We ran DFT (r2SCAN) on germanium dioxide [Ima2] ([100] axis strained uniaxially by +1%) and found that its cell volume per atom is 19.1 Å^3/atom. As measured, unstrained GeO2 (P42/mnm) has a volume of 9.26 Å³/atom (diffraction). We ran DFT (r2SCAN) on W$_2$InScN$_6$ [Pm] and found that its cell volume per atom is 14.1 Å^3/atom. We ran DFT-PBEsol on Ga$_3$In$_2$As$_4$P [I-4m2] and found that its cell volume per atom is 24.3 Å^3/atom. We ran AM05 on BiAgSrBa [F-43m] ((111)-plane biaxial strain: +4.5%) and found that its cell volume per atom is 35.9 Å^3/atom. We ran hybrid DFT (HSE06) on VW$_2$Nb$_3$ [P4/mmm] and found that its cell volume per atom is 16.3 Å^3/atom. When Ta2Al5Co [Cmmm] is calculated with DFT (r2SCAN) (remark: not the ground state), the cell volume per atom is 15.3 Å^3/atom. When Al$_3$GaAs$_4$ [P-43m] ((001)-plane biaxial strain: -1.5%) is calculated with PET-OMat-S+D3(BJ) (machine-learned potential), the cell volume per atom is 22.5 Å^3/atom. We ran DFT-PBEsol on LiAuS [Cmme] and found that its cell volume per atom is 18.6 Å^3/atom. Experimentally, LiAuS (Fddd) has a volume of 18.69 Å³/atom (153 K, diffraction). When diamond (carbon) is calculated with PET-OMat-S (machine-learned potential), the cell volume per atom is 5.7 Å^3/atom. Measurements on it find a volume of 5.67 Å³/atom (293 K, diffraction). We ran DFT (r2SCAN) on Zn$_2$Au$_2$CaBa [P-3m1] and found that its cell volume per atom is 24.7 Å^3/atom. We ran r²SCAN+D3(BJ) on CaCsRbH$_4$ [I4mm] and found that its cell volume per atom is 21.8 Å^3/atom. When WZr$_5$ [C2/m] is calculated with DFT (r2SCAN), the cell volume per atom is 21.9 Å^3/atom. We ran DFT (r2SCAN) on HfNb$_5$ [C2/m] ([100] axis strained uniaxially by -1.5%) and found that its cell volume per atom is 18.6 Å^3/atom. When Ni$_2$PrSiGe [Cmcm] is calculated with hybrid DFT (HSE06) (remark: not the ground state), the cell volume per atom is 16.2 Å^3/atom. We ran DFT (r2SCAN) on Pb3SnO6 [R-3] (-1% uniaxial strain along [11-20]) and found that its cell volume per atom is 14.4 Å^3/atom. When ZnAuHfMg [F-43m] is calculated with MS-PBEl, the cell volume per atom is 17.7 Å^3/atom. When AlBa [Cmcm] is calculated with DFT (r2SCAN), the cell volume per atom is 38.2 Å^3/atom. When AgInSe2 [R-3m] (-0.75% uniaxial strain along [1-100]) is calculated with DFT-PBEsol, the cell volume per atom is 21.6 Å^3/atom. In the lab, unstrained AgInSe2 (I-42d) shows a volume of 27.27 Å³/atom (diffraction). We ran DFT-PBEsol on Sr$_2$SiGeN$_4$ [I-4] and found that its cell volume per atom is 13.6 Å^3/atom. We ran DFT (r2SCAN) on ZnCdMg$_2$S$_4$ [P3m1] and found that its cell volume per atom is 22.6 Å^3/atom. We ran r²SCAN+D3(BJ) on ZrWS$_2$Se$_2$ [P3m1] and found that its cell volume per atom is 21.4 Å^3/atom. When AlZnPt$_3$Ca [P2/m] is calculated with r²SCAN+rVV10, the cell volume per atom is 17.4 Å^3/atom. We ran hybrid DFT (HSE06) on CuIr [P4mm] and found that its cell volume per atom is 13.1 Å^3/atom. When InGa$_3$AsSb$_2$P [Pm] is calculated with DFT (r2SCAN), the cell volume per atom is 26.4 Å^3/atom. We ran hybrid DFT (HSE06) on AlCr$_4$ [C2/m] and found that its cell volume per atom is 11.6 Å^3/atom. We ran rMS-RPBEl on Pb3SnO [Pm-3m] and found that its cell volume per atom is 25.8 Å^3/atom. When ZrSi$_2$CGe$_2$ [Imm2] ((100)-plane biaxial strain: +3%) is calculated with HISS, the cell volume per atom is 19.1 Å^3/atom. We ran PET-OMat-S (machine-learned potential) on TiGeO$_4$ [Cmmm] (pressure: 5 GPa) and found that its cell volume per atom is 10.0 Å^3/atom. When Al$_4$GaAs$_2$Sb$_3$ [I-4m2] is calculated with TPSS, the cell volume per atom is 27.2 Å^3/atom. We ran DFT (r2SCAN) on C11b Cr2Al [I4/mmm] (+1% uniaxial strain along [100]) and found that its cell volume per atom is 12.4 Å^3/atom. We ran DFT (LDA) on Mo$_3$TaW$_2$ [P4mm] and found that its cell volume per atom is 15.5 Å^3/atom. When CuIr$_2$Y$_3$ [P4/mmm] is calculated with DFT (r2SCAN), the cell volume per atom is 20.3 Å^3/atom.